Simulation summary

Pd6GeSi2 in P-62m was studied in DFT (PBEsol), where its formation energy equals -0.7 eV per atom.
TiTaO4 in P-4m2 (at 16 GPa) was studied in RPBE, where its density of states within about 0.2 eV of the Fermi level equals 0.693 states/eV per atom, its spin polarisation near the Fermi level equals 85.03 % and its largest spin moment on one atom equals 0.560 μB.
bcc indium was studied in DFT (PBE), where its volume equals 28 Å³ per atom. In the lab, In (I4/mmm) shows a volume of 26.14 Å³/atom (diffraction).
Within rev-vdW-DF2, Pb2SiC in P-6m2 (remark: doubtful: it relaxed to a cell whose proportions differ from the given one's by over 8%; without LO-TO splitting) is found to have a highest zone-center phonon of 401 cm⁻¹.
Within DFT (PBE), a two-dimensional structure of ordered Cd0.5Zn0.5Cl2 is found to have a lattice constant a of 3.738 Å, a lattice constant b of 6.516 Å, a mean distance to the nearest neighbour of 2.526 Å and a height between the outermost atoms of 2.844 Å.
Within r2SCAN+rVV10, β-cobalt aluminide is found to have a volume of 11 Å³ per atom.
AgCu2In in F-43m (at 4 GPa) was studied in WC, where its density of states within about 0.2 eV of the Fermi level equals 0.258 states/eV per atom and its mean Fermi velocity equals 13.14 10⁵ m/s.
příbramite (CuSbSe2) in Pnma (+1.5% biaxial strain in the (001) plane) was studied in GLLB-SC, where its calculated smallest direct gap equals 1.370 eV.
Sn5ZnO6 in Cm was studied in DFT (PBEsol), where its density equals 5.723 g/cm³, its mean distance to the nearest neighbour equals 2.082 Å, its lattice constant a equals 13.85 Å, its lattice constant b equals 3.296 Å, its lattice constant c equals 11.02 Å and its β of the conventional cell equals 119.4 °.
Zr3GeO8 in I-42m (-1.6% biaxial strain in the (001) plane) was studied in PET-OMat-S (machine-learned potential), where its volume equals 11 Å³ per atom. In experiments on unstrained Zr3GeO8 (I-42m), the volume is 10.91 Å³/atom (diffraction).
MgSnSiO5 in Amm2 (+0.8% uniaxial strain along [001]) was studied in DFT (PBE), where its electron effective mass equals 0.34 electron masses.
ordered WSe1.75Te0.25 in Pm (+0.8% biaxial strain in the (001) plane) was studied in PET-OMat-S+D3(BJ) (machine-learned potential), where its energy relative to the unstrained cell equals 1.664 meV/atom and its mean in-plane stress, positive in tension equals 1.605 GPa.